1. ordered AgInTe0.5Se1.5 (#5): PBEsol volume 29 A^3/atom
2. TaVWRu (P4mm), -1.5% uniaxial strain along [110]: rVV10 volume 16 A^3/atom
3. ZrVAg (#129): SG4 volume 17 A^3/atom
4. beta-yttrium disilicate, +0.75% isotropic strain within the (100) plane: PBEsol volume 13 A^3/atom; vs measured: unstrained Y2Si2O7 (C2/m): volume = 12.91 Å³/atom (100 K, diffraction)
5. K2AlH5 (#123): N12 volume 15 A^3/atom
6. Al2S2Se (#44): r2SCAN volume 23 A^3/atom
7. Ta5V3W2Ru2 (#107): r2SCAN+SOC volume 16 A^3/atom
8. Si4C3Ge (#215), -0.5% isotropic strain within the (001) plane: PET-OMAD-S (machine-learned potential) volume 13 A^3/atom
9. magnesium aluminate (#74): r2SCAN+D3(BJ)-ATM volume 9 A^3/atom; vs measured: MgAl2O4 (Fd-3m): volume = 9.45 Å³/atom (diffraction)
10. BaAgSi6 (#123): PET-OMat-S (machine-learned potential) volume 20 A^3/atom
11. ZrS (P4/nmm): r2SCAN volume 18 A^3/atom; vs measured: volume = 19.88 Å³/atom (diffraction)
12. Ga3AlP4 (P-4m2), +1.5% biaxial strain in the (001) plane: SevenNet-0 (machine-learned potential) volume 21 A^3/atom
13. ordered Ca2NCl0.5I0.5 (#187): MACE-MPA-0+D3(BJ) (machine-learned potential) volume 20 A^3/atom
14. In4CN2O (#121): r2SCAN+D4 volume 16 A^3/atom
15. TaZr3C2N2 (Cmmm): BEEF-vdW volume 12 A^3/atom
16. K2PtH4 (I4/mmm): PBEsol volume 18 A^3/atom
17. LaPdGaAl (#160): PET-OMAD-S (machine-learned potential) volume 21 A^3/atom
18. wurtzite zinc sulfide (#186): r2SCAN volume 20 A^3/atom; vs measured: volume = 19.81 Å³/atom (diffraction)
19. HfNb2Mo3 (#123): r2SCAN+SOC volume 17 A^3/atom
20. nickel digermanide (#140): MACE-MPA-0 (machine-learned potential) volume 15 A^3/atom
21. zirconium trialuminide (#123): PBEsol volume 18 A^3/atom; vs measured: Al3Zr (I4/mmm): volume = 17.28 Å³/atom (diffraction)
22. TiSi3C4 (#160): OFR2 volume 11 A^3/atom
23. Hf2CAs (#194): SevenNet-l3i5 (machine-learned potential) volume 16 A^3/atom
24. Zn2Sn2AsBi3 (C2): SevenNet-l3i5 (machine-learned potential) volume 33 A^3/atom